Static dielectric constant: theory against experiment

monoclinic BaBiO3 (C2/m)
- calculated, DFT-r2SCAN: 34.7
- expt.: 30.4

WSe2 (P63/mmc)
- calculated, HSE06+D3: 12.4
- expt.: 16 (in the basal plane)
- expt.: 9 (along c)

kyawthuite (BiSbO4) (C2/c)
- calculated, DFT (LDA): 22.3
- calculated, PBE0: 18.5
- calculated, DFT-PBE: 20.8
- expt.: 19.3 (powder, microwave dielectric measurement)
- expt.: 20.1 (powder, dielectric measurement at 1 MHz)

columbite CoNb2O6
- calculated, PBE0: 24
- calculated, DFT-PBE: 31.2
- calculated, DFT-HSE06: 24.2
- expt.: 20.5 (ceramic, at microwave frequencies)
- expt.: 18.4 (298 K, component 11, at 5-500 kHz)

Cu3(PO4)2 (P-1)
- calculated, r2SCAN and HSE06: 7.54
- expt.: 7.33 (polycrystal, microwave measurement at 10.18 GHz)

BaNd2CuO5 (P4/mbm)
- calculated, DFT-PBE: 26.4
- calculated, DFT-HSE06: 22.6
- calculated, DFT-PBEsol: 22.8
- expt.: 17.6 (ceramic, microwave frequency)
- expt.: 22.1 (ceramic, microwave frequency)

α-LiIO3
- calculated, DFT-r2SCAN: 7.58
- calculated, DFT (LDA): 9.7
- calculated, PBE0: 7.31
- expt.: 6.6 (for longitudinal-wave transducer element)

spinel MnFe2O4
- calculated, PBE0: 18.2
- calculated, r2SCAN+U and HSE06: 16.5
- calculated, DFT-HSE06: 18
- expt.: 9.3 (polycrystal, 298 K)
- expt.: 15 (jacobsite, mineral, radio to microwave frequency)

layered perovskite Ca3Ti2O7
- calculated, r2SCANh: 71.1
- calculated, DFT-r2SCAN: 72
- calculated, HSEsol: 60.9
- expt.: 55 (ceramic, 298 K, at 1 MHz)
- expt.: 46 (ceramic, microwave frequency)

SrGa2O4 (P21/c)
- calculated, PBE0: 10.1
- calculated, DFT-r2SCAN: 9.88
- calculated, DFT-HSE06: 10.1
- expt.: 9.2 (ceramic, microwave frequency, sintered at 1275 C)

Ba3CaNb2O9 (P-3m1)
- calculated, DFT-r2SCAN: 80.2
- calculated, r2SCANh: 71
- expt.: 43 (powder, microwave dielectric measurement)

La2Ti2O7 (P21)
- calculated, PBE0: 55.5
- calculated, DFT-PBEsol: 56.7
- calculated, DFT-r2SCAN: 61.5
- expt.: 47 (ceramic, at 7.8 GHz)